Simulation summary

With r2SCAN, Reuss's bound at 300 K, we obtain for Sc2ZnN (Cmcm) a r2SCAN Reuss-averaged bulk modulus at room temperature of 107.7 GPa.
With r2SCAN, Reuss's bound at 300 K, we obtain for monoclinic La2Cu2Al (C2/c) a r2SCAN Reuss-averaged bulk modulus at room temperature of 59.6 GPa.
Calculations on orthorhombic Co7Ni2 (Cmcm) with r2SCAN, Reuss's bound at 300 K yield a r2SCAN Reuss-averaged bulk modulus at room temperature of 208.6 GPa.
Calculations on orthorhombic Hf3BN2 (Cmcm) with r2SCAN, Reuss's bound at 300 K yield a r2SCAN Reuss-averaged bulk modulus at room temperature of 240.0 GPa.
In the lab, ZnCr2O4 (Fd-3m) shows a bulk modulus of 183.1 GPa (spinel). With r2SCAN, Reuss's bound at 300 K, we obtain for ZnCr2O4 (Fd-3m) a r2SCAN Reuss-averaged bulk modulus at room temperature of 193.6 GPa.
Calculations on Y4Ni3Zn (Pmm2) with r2SCAN, Reuss's bound at 300 K yield a r2SCAN Reuss-averaged bulk modulus at room temperature of 70.8 GPa.
Calculations on orthorhombic Ca2HfO4 (Pbca) with r2SCAN, Reuss's bound at 300 K yield a r2SCAN Reuss-averaged bulk modulus at room temperature of 131.4 GPa.
With r2SCAN, Reuss's bound at 300 K, we obtain for rhombohedral LaTi4S8 (R-3m) a r2SCAN Reuss-averaged bulk modulus at room temperature of 56.1 GPa.